Computed values

| formula | space group | theory | result | measured |
|---|---|---|---|---|
| HoPt2 | Fd-3m | SCAN | length of lattice vector a 7.539 angstrom | a = 7.591 Å (diffraction) |
| KB₃O₅ | #14 | revPBE+D3 | length of lattice vector a 9.375 angstrom; unit cell dimension b 6.696 angstrom; c-axis length 21.202 angstrom; ∠(a, c) 94.55 deg | - |